{"formula": "Li1 S2 Sb1", "sg": "No. 15", "xc": "PET-OMat-S (machine-learned potential)", "cell volume per atom [Å^3/atom]": 21.5}
{"formula": "alpha-PbO2-type germanium oxide(010) slab", "case": "13.5 Å film", "xc": "SevenNet-0 (machine-learned potential)", "specific surface energy [J/m^2]": 1.17}
{"formula": "Hf1 Pt1 Si1", "sg": "No. 62", "xc": "PBEsol", "a-axis length [Å]": 6.523, "unit-cell parameter b [Å]": 3.871, "cell length c [Å]": 7.499, "crystallographic density Dx [g cm⁻³]": 14.09, "average nearest-neighbour interatomic distance [Å]": 2.548, "shortest nearest-neighbor distance [Å]": 2.461, "measured": "a = 6.549, b = 3.883, c = 7.506 Å (powder XRD, on the paper's own axes)"}
{"formula": "TaNbB2", "sg": "Amm2", "case": "(010) surface, 4.9 Å film", "xc": "LDA", "electron work function [eV]": 4.33}
{"formula": "Cu3Ge (copper germanide)", "sg": "No. 187", "xc": "r²SCAN", "remark": "doubtful", "density of states within about 0.4 eV of the Fermi energy [states/eV per atom]": 0.258}
{"formula": "rhombohedral antimony(III) selenide", "case": "point defect V_Se[0] (6-fold site), 35-atom cell", "xc": "r2SCAN+rVV10", "remark": "doubtful", "net spin magnetisation per cell [μB]": 0.010}
{"formula": "As2 In3 P1", "sg": "No. 5", "xc": "LDA", "remark": "without LO-TO splitting", "top zone-centre optical mode [1/cm]": 324}
{"formula": "Zn2SeTe", "sg": "R3m", "case": "(11-20) surface, 6.3 Å film", "xc": "PBE", "IP [eV]": 5.45}
{"formula": "polar orthorhombic zirconium oxide", "xc": "HSE06@PBE", "calculated Eg^dir [eV]": 6.051, "measured": "ZrO2 (monoclinic, P21/c): smallest direct gap = 5.3 eV (electron energy loss spectroscopy)"}
{"formula": "vacancy-ordered double perovskite rubidium hexabromostannate", "sg": "No. 225", "case": "point defect Te_Br, 4.17% Te", "xc": "PBE", "calculated largest energy gap near the Fermi level [eV]": 0.373, "calculated E_gap (HOMO-LUMO) [eV]": 0.000}
{"formula": "B4 Mo1 Nb1", "sg": "No. 191", "case": "point defect V_Mo[0], 24-atom cell, from the pure elements", "xc": "PBEsol", "energy of formation [eV]": 0.29}
{"formula": "La7 Sc1", "sg": "No. 187", "xc": "PBEsol", "bulk modulus B0 [GPa]": 30}
{"formula": "HfO2 (hafnium dioxide)", "sg": "No. 137", "case": "(100) facet, 3.6 Å film", "xc": "HSE06@PBE", "IP [eV]": 7.43}
{"formula": "Cd1 Hg2 Se3(11-20) slab", "sg": "No. 156", "case": "8.7 Å film", "xc": "HSE06", "IP [eV]": 5.93}
{"formula": "2H-MoTe2", "sg": "P63/mmc", "case": "sheet, 1 layer", "xc": "rev-vdW-DF2", "me* [m0]": 0.58}
{"formula": "matlockite-type yttrium oxychloride", "xc": "PBE", "a-axis length [Å]": 3.909, "cell length c [Å]": 6.759, "crystallographic density Dx [g cm⁻³]": 4.513, "average nearest-neighbour interatomic distance [Å]": 2.532, "shortest nearest-neighbor distance [Å]": 2.251, "measured": "a = 3.908, c = 6.605 Å (tetragonal, PbFCl type, single crystal)"}